Computed values

Within DFT (PBE), the (0 1 0) surface plane of CoPtSi$_2$ [Pmc2$_1$] (17.7 Å thick film) is found to have a work function of 4.55 eV.
Within r2SCAN+D4, the (1 1 0) surface plane of Se [Pbam] (14.5 Å thick film) (remark: doubtful) is found to have a work function of 5.05 eV. When Se (grey, P3121) is measured, the work function is 5.9 eV.
The (1 1 0) surface plane of full-Heusler Co$_2$FeSi (5.9 Å thick film) was studied in r2SCAN meta-GGA (remark: doubtful: it includes the strain energy of another functional's geometry), where its surface energy equals 2.35 J/m2.
K3NaCr2O8 [P-3m1] was studied in DFT (PBEsol), where its lattice constant a equals 5.823 Å and its lattice constant c equals 7.485 Å. Experimentally, it has a = 5.857, c = 7.521 Å (X-ray diffraction).
The (10-11) surface plane of Mo$_2$N [R-3m] (12.2 Å thick film) was studied in DFT-LDA, where its work function equals 4.26 eV. As measured, Mo2N (phase not stated) has a work function of 5.33 eV.
Within r2SCAN+D3(BJ), TiPtSe$_2$Te$_2$ [Cm] is found to have a density of states within about 0.2 eV of the Fermi level of 0.186 states/eV per atom.
SnC [P6$_3$mc] was studied in DFT (PBE), where its calculated widest gap near the Fermi level equals 1.228 eV and its calculated gap between filled and empty levels equals 1.228 eV.
The (11-20) surface plane of ordered InP$_{0.5}$Sb$_{0.5}$ [R3m] (4.4 Å thick film) was studied in DFT (PBEsol), where its calculated band gap equals 1.45 eV.
A sheet of SrFI [P4/nmm] (1 layer) was studied in r2SCAN+D4+SOC, where its ionization potential equals 6.79 eV.
An As-for-Si substitution (site 3 of 3) in CSi$_7$ [R3] (1 in every 28 substituted) was studied in DFT (PBEsol), where its substitution energy equals 0.38 eV.
A neutral In monovacancy (site 2 of 2) in Sc$_4$In$_3$N$_7$ [C2/m] (supercell of 42 atoms) was studied in DFT (PBE), where its mean outward shift of the defect site's first shell of neighbours equals 0.171 Å and its largest shift of a host atom equals 0.175 Å.
The (100) surface of WMoSi4 [C2/m] (7.8 Å film) was studied in DFT-LDA, where its calculated band gap equals 0.00 eV.
Within rev-vdW-DF2, Sc2O3 [C2/m] (remark: doubtful: it includes the strain energy of another functional's geometry) is found to have a formation energy of -3.72 eV/atom. Experiment gives Sc2O3 (Ia-3) a formation enthalpy of -3.87 eV/atom.
In$_5$GaPSb$_4$As [Cm] was studied in WC, where its formation energy equals -0.10 eV/atom.
A nanosheet of tetragonal LaOBiS$_2$ (1L) was studied in r2SCAN+D3(BJ), where its ionization potential equals 5.28 eV.
Br substituting for S in MoSSe [R3m] (under -3% of biaxial strain in the (0001) plane (on the ordered crystal's own axes), 1 in 12) was studied in r2SCAN+D3(BJ)-ATM, where its substitution energy equals 1.58 eV.
CdHgZnS$_3$ [P3m1] was studied in DFT (PBE), where its lattice constant a equals 4.082 Å and its lattice constant c equals 20.18 Å.
The (110) surface of Ti2ZnSn [Pmmm] (4.7 Å film) was studied in DFT (PBE), where its work function equals 4.20 eV.
Within DFT-LDA, a sheet of NbWTe4 (under +3% of biaxial strain in its plane) is found to have a work function of 5.26 eV.
Within r2SCAN meta-GGA, the (0 0 1) surface plane of Al$_4$GeO$_8$ [C2/m] (7.6 Å thick film) is found to have a mean distance to the nearest neighbour of 1.779 Å, a distance between the film's outermost nuclei of 6.704 Å and a shortest distance between two atoms of 1.714 Å.
Within rev-vdW-DF2, a nanosheet of CuSnO$_2$ [P4mm] (layer count 2) is found to have a density of states within about 0.2 eV of the Fermi level of 0.290 states/eV per atom.
Within r2SCAN meta-GGA, the (10-10) surface plane of W$_2$Ta [P-3m1] (3.9 Å thick film) (remark: doubtful: it includes the strain energy of another functional's geometry) is found to have a surface energy of 3.46 J/m2.
Within rev-vdW-DF2, a neutral Te monovacancy in WMoSe$_2$Te$_2$ [P-6m2] (vs. pure elements, 24 atoms/cell) is found to have a formation energy of 2.28 eV.
A neutral B monovacancy in RbBe$_2$BO$_3$F$_2$ [R32] (vs. pure elements, 36 atoms/cell) was studied in PW91 (remark: doubtful: it includes the strain energy of another functional's geometry), where its formation energy equals 11.56 eV.